{"formula": "MgSnBi2", "sg": "I-42d", "xc": "PET-OMAD-S (machine-learned potential)", "volume per atom [Å3/atom]": 37}
{"formula": "Cs3TaO2S2", "sg": "Imm2", "case": "at 1 GPa", "xc": "PET-OMAD-S (machine-learned potential)", "volume per atom [Å3/atom]": 31}
{"formula": "NbNiCu2", "sg": "No. 99", "xc": "r2SCAN+rVV10", "volume per atom [Å3/atom]": 13}
{"formula": "CaAs2", "sg": "No. 11", "xc": "MACE-MPA-0 (machine-learned potential)", "volume per atom [Å3/atom]": 23}
{"formula": "YSc2InN4", "sg": "No. 47", "case": "+1.5% equibiaxial strain in (010)", "xc": "TM", "volume per atom [Å3/atom]": 13}
{"formula": "half-Heusler HfPtGe", "sg": "F-43m", "case": "+2.4% uniaxial strain along [001]", "xc": "rSCAN", "volume per atom [Å3/atom]": 19}
{"formula": "Ta3Nb4", "sg": "No. 139", "case": "+1.5% equibiaxial strain in (110)", "xc": "r²SCAN", "volume per atom [Å3/atom]": 18}
{"formula": "Sn2GeSi", "sg": "R3m", "case": "-3% biaxial strain in the (0001) plane", "xc": "LDA", "volume per atom [Å3/atom]": 26}
{"formula": "YNi4Sn", "sg": "No. 65", "xc": "MACE-MPA-0 (machine-learned potential)", "volume per atom [Å3/atom]": 15}
{"formula": "CdZn2HgSeTe3", "sg": "Cm", "case": "+2% biaxial strain in the (001) plane", "xc": "Stillinger-Weber (force field)", "volume per atom [Å3/atom]": 30}
{"formula": "TiIr5P", "sg": "P4/mmm", "xc": "r²SCAN", "volume per atom [Å3/atom]": 14}
{"formula": "alpha2-Ti3Ga", "xc": "HSE06", "volume per atom [Å3/atom]": 16, "measured": "volume = 16.54 Å³/atom (diffraction)"}
{"formula": "Pb2SeTe", "sg": "R-3m", "xc": "r²SCAN", "volume per atom [Å3/atom]": 32}
{"formula": "B2 VRu", "sg": "Pm-3m", "case": "-2% biaxial strain in the (111) plane", "xc": "rSCAN", "volume per atom [Å3/atom]": 13, "measured": "unstrained VRu (Pm-3m): volume = 13.50 Å³/atom (diffraction)"}
{"formula": "CsKTe", "sg": "No. 216", "xc": "r2SCAN+D3(BJ)", "volume per atom [Å3/atom]": 52}
{"formula": "NbCo4Al", "sg": "No. 216", "case": "-1.5% axial strain in the [001] direction", "xc": "SG4", "volume per atom [Å3/atom]": 12}
{"formula": "SrLa2SnO6", "sg": "No. 148", "case": "-4.5% axial strain in the [11-20] direction", "xc": "PET-OMat-S (machine-learned potential)", "volume per atom [Å3/atom]": 16}
{"formula": "Al3NPAs", "sg": "No. 156", "case": "-1% axial strain in the [1-100] direction", "xc": "HSE06", "volume per atom [Å3/atom]": 17}
{"formula": "t-HfO2", "case": "+1% axial strain in the [110] direction", "xc": "GGA-PBEsol", "volume per atom [Å3/atom]": 11, "measured": "unstrained HfO2 (P21/c): volume = 11.53 Å³/atom (diffraction)"}
{"formula": "Sc2Se3", "sg": "No. 15", "xc": "r²SCAN", "volume per atom [Å3/atom]": 24}
{"formula": "Rb2NaAuO", "sg": "No. 123", "xc": "PBEsol+D3", "volume per atom [Å3/atom]": 27}
{"formula": "B2 NiMn", "sg": "No. 221", "case": "+3% axial strain in the [111] direction", "xc": "r2SCAN+rVV10", "volume per atom [Å3/atom]": 13, "measured": "unstrained NiMn (Pm-3m): volume = 13.23 Å³/atom (diffraction)"}
{"formula": "Pt2ZnGa2", "sg": "No. 164", "xc": "HSE12s", "volume per atom [Å3/atom]": 16}
{"formula": "Mg3Au2In", "sg": "No. 123", "xc": "r2SCAN+SOC", "volume per atom [Å3/atom]": 19}
{"formula": "FrCsAg2Te2", "sg": "No. 164", "xc": "HSE06", "volume per atom [Å3/atom]": 39}
{"formula": "AuCuGa2Te4", "sg": "No. 121", "xc": "PET-MAD-S 1.6+D3(BJ) (machine-learned potential)", "volume per atom [Å3/atom]": 28}
{"formula": "ordered In0.25Al0.75Sb0.25As0.75", "sg": "No. 156", "case": "-1.5% equibiaxial strain in (10-10)", "xc": "N12", "volume per atom [Å3/atom]": 25}
{"formula": "ScF3", "sg": "No. 221", "xc": "LDA", "volume per atom [Å3/atom]": 16, "measured": "volume = 16.15 Å³/atom (300 K, diffraction)"}
{"formula": "CSe2", "sg": "No. 205", "xc": "rev-vdW-DF2", "volume per atom [Å3/atom]": 30}
{"formula": "MnCd3O4", "sg": "Pmmm", "xc": "HSE06", "volume per atom [Å3/atom]": 13}
{"formula": "Mg2STe", "sg": "P3m1", "xc": "GGA-PBEsol", "volume per atom [Å3/atom]": 28}
{"formula": "B3N2P", "sg": "I-4m2", "case": "at 9 GPa", "xc": "GFN1-xTB (tight binding)", "volume per atom [Å3/atom]": 8}